Simulation summary

When willemite-II Si3N4 (space group I-43d) (+0.8% uniaxial strain along [001]) is calculated with DFT (PBE), the average volume per atom is 10 Å³ per atom. As measured, unstrained Si3N4 (P63/m) has a volume of 10.40 Å³/atom (295 K, diffraction).